[DFT-PBE] gallium aluminum nitride GaAlN₂ in P3m1, no. 156, +1.5% biaxial strain in the (11-20) plane, other dimensions held: calculated E_gap = 2.41 eV
[DFT-PBEsol] cadmium zinc telluride CdZnTe₂ in P3m1, no. 156: volume per atom = 30.7 Å^3/atom
[PET-MAD-S 1.6 (machine-learned potential)] Mg₃SbH₃ in Pm3̄m, no. 221: volume per atom = 20.6 Å^3/atom
[DFT-PBEsol] Ta3Nb2N5 in Cm: volume per atom = 10.6 Å^3/atom
[DFT-PBE] wurtzite cadmium sulfide in P6₃mc, no. 186, +2% biaxial strain in the (0001) plane: softest optical mode frequency at q = 0 (negative if unstable) = 47.64 1/cm
[rigid-ion Morse (force field)] rocksalt magnesium oxide, +0.8% biaxial strain in the (111) plane: volume per atom = 9.6 Å^3/atom; vs experimental value: unstrained MgO (Fm-3m): volume = 9.34 Å³/atom (300 K, diffraction)
[DFT-PBE] hafnium tungsten carbide Hf₂WC₃ in I4/mmm, no. 139 (remark: doubtful: it includes the strain energy of another functional's geometry): E_form = -0.58 eV/atom
[GFN1-xTB (tight binding)] InAl2PAs2 in I-4m2, at 2 GPa: volume per atom = 22.6 Å^3/atom
[RPBE] Pb₂SnCGe₂ in I4̄m2, no. 119: E_form = 0.67 eV/atom
[PET-OMat-S (machine-learned potential)] TiCoCuAl in P4mm, +1.6% biaxial strain in the (001) plane: volume per atom = 13.3 Å^3/atom
[DFT-r2SCAN] indium gallium aluminum antimonide In₂GaAlSb₄ in P4̄m2, no. 115: E_form = -0.23 eV/atom
[DFT-PBEsol] β-Zr₂N₂S: volume per atom = 14.2 Å^3/atom; vs experimental value: volume = 14.47 Å³/atom (diffraction)
[DFT-PBE] strontium titanium ruthenium oxide Sr₂TiRuO₆ in I4/m, no. 87: lattice parameter along the a axis = 5.573 Å, c = 7.919 Å, crystal density = 5.673 g cm⁻³, avg. NN distance r_NN = 2.111 Å, minimum first-shell distance around O = 1.967 Å, maximum distance from O to its first-shell neighbors = 1.990 Å
[DFT-r2SCAN] scandium indium gallium oxide ScIn₂GaO₆ in R3, no. 146: VRH shear modulus G = 80.43 GPa, VRH-averaged elastic modulus E = 211.1 GPa, C11 = 329.5 GPa, C12 = 161.4 GPa, C13 = 118.9 GPa
[DFT-PBEsol] TiSi₂O₆ in C2, no. 5, -0.8% biaxial strain in the (001) plane: maximum distance from Ti to its first-shell neighbors = 1.809 Å
[PET-OMat-S (machine-learned potential)] CoNiAl2 in R3m: C44 = 62.75 GPa, VRH Poisson's ratio = 0.310, longitudinal wave velocity of the polycrystalline aggregate = 6.055 km s⁻¹, transverse wave speed c_T in a polycrystalline solid = 3.177 km s⁻¹, elastic Debye temperature θ_D = 451.8 K
[PET-OMAD-S (machine-learned potential)] GaSb in I-4m2: volume per atom = 22.9 Å^3/atom
[TPSS] TiTaCSi in R3m, no. 160 (remark: doubtful: it includes the strain energy of another functional's geometry): E_form = -0.64 eV/atom
[DFT-r2SCAN] HfGe₂SiO₈ in Pm, no. 6: ⟨d⟩ from the Ge site to its 6 NNs = 1.901 Å
[PBE0@PBE] YAlO3 in Pnma: calculated minimum vertical band gap = 8.438 eV
[DFT-PBEsol] titanium gold carbide Ti₃AuC in Pm3̄m, no. 221: E_form = -0.69 eV/atom
[DFT (LDA)] GeSi₅N₈ in Pm, no. 6, +2.4% biaxial strain in the (010) plane, other dimensions held (remark: doubtful): electron effective mass = 0.76 m_0
[DFT-PBE] lead hafnium titanium oxide Pb₂HfTiO₆ in P4mm, no. 99, -1% biaxial strain in the (001) plane (remark: doubtful): electron effective mass = 1.06 m_0
[DFT-PBEsol] sodium lithium tantalum oxide NaLiTa₂O₆ in R3, no. 146 (remark: doubtful): calculated minimum vertical band gap = 4.564 eV
[GW (G0W0@PBE)] SiGe in Pmma, -1.6% uniaxial strain along [001]: calculated E_gap = 0.80 eV; vs experimental value: Si0.5Ge0.5 (alloy, amorphous): optical gap = 1.45 eV (film, hydrogenated a-Si,Ge:H, about 50 at.% Ge, glow discharge, Tauc plot)
[DFT-PBE] La2Fe15Co2 in R-3m: volume per atom = 14.1 Å^3/atom
[DFT-PBE] magnesium manganese iridium boride Mg₂MnIr₅B₂ in P4/mbm, no. 127: lattice parameter along the a axis = 9.436 Å, c = 2.942 Å
[DFT-PBEsol] gallium indium oxide GaInO₃ in R3̄, no. 148: calculated minimum vertical band gap = 1.850 eV; vs experimental value: GaInO3 (β-Ga2O3 type, C2/m): band gap = 3.3 eV (approximate)
[DFT-PBE] B₈N₇P in Cm, no. 8, -0.8% uniaxial strain along [100]: volume per atom = 6.6 Å^3/atom
[rigid-ion Morse (force field)] strontium titanium tin oxide Sr₂TiSnO₆ in Fm3̄m, no. 225: bulk modulus B_0 = 162 GPa
[DFT-PBE] hafnium zirconium sulfide HfZr₃S₈ in P4̄m2, no. 115 (remark: without LO-TO splitting): top zone-centre optical mode = 365 1/cm
[PET-OMat-S (machine-learned potential)] HfSi₅N₈ in R3̄m, no. 166: C44 = 186.6 GPa